Calculated properties

When Sc3GaO (Pmmm) is calculated with WC (remark: doubtful: it includes the strain energy of another functional's geometry), the energy difference ΔE with respect to the Pm-3m phase is 98.69 meV per atom.
When Sc<sub>4</sub>O (Pm-3m) is calculated with GGA-PBEsol, the bulk modulus B is 84 GPa.
We ran vdW-DF-cx on Ni<sub>5</sub>V (Cmmm) (remark: doubtful: it includes the strain energy of another functional's geometry) and found that its E<sub>f</sub> is -0.18 eV atom⁻¹.
When AlLaSeS (Pm) is calculated with GGA-PBEsol, the atomic volume is 22.1 Å³ per atom.
We ran optB88-vdW on SnPt2Se6 (C2/m) (remark: doubtful: the gap is so narrow that the bands may be inverted) and found that its m<sub>h</sub>* (harmonic average over directions) is 0.323 m_0.
When Sr2CaSSe2 (C2/c) is calculated with r²SCAN, the density ρ is 3.977 g cm⁻³, the average nearest-neighbour interatomic distance is 2.988 Å, the unit-cell parameter a is 7.452 Å, the unit-cell edge length b is 12.93 Å, the c is 7.445 Å and the β (conventional cell) is 109.3 degrees.
When SnHgK<sub>2</sub>Se<sub>4</sub> (I-42m) is calculated with HSE06, the atomic volume is 29.6 Å³ per atom. As measured, it has a volume of 28.27 Å³/atom (diffraction).
We ran GGA-PBEsol on Cd<sub>2</sub>K<sub>2</sub>OSe<sub>2</sub> (C2/m) (remark: doubtful) and found that its static k value is 12.8.
We ran r²SCAN on WTiTa (Imma) (in the unit cell of ZrTiW) and found that its average nearest-neighbour interatomic distance is 2.805 Å and its average distance from the Ta site to its 16 nearest neighbors is 3.208 Å.
We ran r²SCAN on LuFe2Si2 (I4/mmm) (remark: without LO-TO splitting) and found that its highest phonon wavenumber at q = 0 (without LO–TO splitting) is 442 cm⁻¹.
We ran r²SCAN on KInS (P21/m) (+1% biaxial strain in the (001) plane) and found that its calculated minimum vertical band gap is 1.614 eV.
When Zn<sub>2</sub>WTi<sub>3</sub> (P4/mmm) is calculated with r²SCAN, the DOS within ~0.4 eV of E<sub>F</sub> is 0.825 states/eV per atom.
When Ir<sub>3</sub>Cu (Cmmm) (+2.4% strain along the [100] axis, no transverse cell relaxation) is calculated with LDA+SOC, the calculated band gap E<sub>g</sub> is 0.00 eV.
When TlLiGeF<sub>6</sub> (P312) is calculated with GGA-PBEsol, the bulk modulus B is 30 GPa.
When ZnInF<sub>3</sub> (Pm-3m) is calculated with GGA-PBEsol, the E<sub>f</sub> is -2.00 eV atom⁻¹.
We ran SCAN on Cu<sub>2</sub>AgTi (Fm-3m) and found that its DOS within ~0.2 eV of E<sub>F</sub> is 0.690 states/eV per atom and its average Fermi velocity is 3.720 10⁵ m/s.
We ran r²SCAN on Ca<sub>3</sub>SiO (Imma) (-1% isotropic strain within the (001) plane) and found that its atomic volume is 20.4 Å³ per atom. Measurements on unstrained Ca3SiO (Pnma) find a volume of 20.98 Å³/atom (diffraction).
We ran rVV10 on HRhO<sub>2</sub> (Pmn2<sub>1</sub>) and found that its softest optical mode frequency at q = 0 (negative if unstable) is 152.6 cm⁻¹.
We ran LDA on TeS<sub>2</sub> (R-3m) (-1% isotropic strain within the (0001) plane) and found that its softest optical mode frequency at q = 0 (negative if unstable) is 122.5 cm⁻¹.
When PbSn<sub>2</sub>Ge<sub>3</sub>Te<sub>6</sub> (P1) is calculated with HSEsol, the calculated band gap E<sub>g</sub> is 0.61 eV.
We ran GGA-PBEsol on Pb<sub>2</sub>RbCsF<sub>6</sub> (Pm) (remark: without LO-TO splitting) and found that its highest phonon wavenumber at q = 0 (without LO–TO splitting) is 432 cm⁻¹.
When Ag<sub>2</sub>SrSe<sub>2</sub> (P-3m1) is calculated with HSE12s, the calculated minimum vertical band gap is 1.608 eV.
We ran r²SCAN on CrV<sub>3</sub>Zr<sub>4</sub>Ge<sub>4</sub> (C2/m) (at a pressure of 5 GPa) (remark: without LO-TO splitting) and found that its highest phonon wavenumber at q = 0 (without LO–TO splitting) is 324 cm⁻¹.
When AuYS<sub>2</sub> (P2/m) is calculated with r²SCAN, the mean Au–neighbor distance (5 nearest neighbors) is 2.713 Å.
We ran HSE06 on GaTaTiC (P-3m1) (-3% isotropic strain within the (0001) plane) and found that its DOS within ~0.2 eV of E<sub>F</sub> is 0.202 states/eV per atom, its strain energy is 34.54 meV per atom and its half-trace of the in-plane stress tensor (compression negative) is -14.13 GPa.
When TaGe2 (I4/mcm) is calculated with AM05, the DOS within ~0.4 eV of E<sub>F</sub> is 0.577 states/eV per atom.
We ran r²SCAN on AlBa<sub>3</sub>O (Pm-3m) and found that its density ρ is 4.618 g cm⁻³, its average nearest-neighbour interatomic distance is 2.961 Å, its unit-cell parameter a is 5.469 Å and its average distance from the Ba site to its 2 nearest neighbors is 2.735 Å.
When AlY<sub>3</sub> (Pm-3m) is calculated with HSE12s, the calculated band gap E<sub>g</sub> is 0.00 eV.
When BaAg2TiF8 (P2/m) (+1.5% biaxial strain in the (100) plane) is calculated with r²SCAN, the softest optical mode frequency at q = 0 (negative if unstable) is 30.54 cm⁻¹, the average high-frequency dielectric constant is 2.717 and the directionally averaged long-wavelength refractive index is 1.648.
When Ta<sub>2</sub>O<sub>5</sub> (Cmmm) (sheared by +3.6% between the [100] and [010] axes) is calculated with r²SCAN (remark: without LO-TO splitting), the highest phonon wavenumber at q = 0 (without LO–TO splitting) is 859 cm⁻¹.
We ran GGA-PBEsol on PdRbCsCl<sub>4</sub> (Pmmm) and found that its atomic volume is 33.8 Å³ per atom.
When Heusler InCu<sub>2</sub>Sc (Fm-3m) is calculated with rSCAN, the atomic volume is 16.1 Å³ per atom. Experimentally, InCu2Sc (Fm-3m) has a volume of 16.09 Å³/atom (diffraction).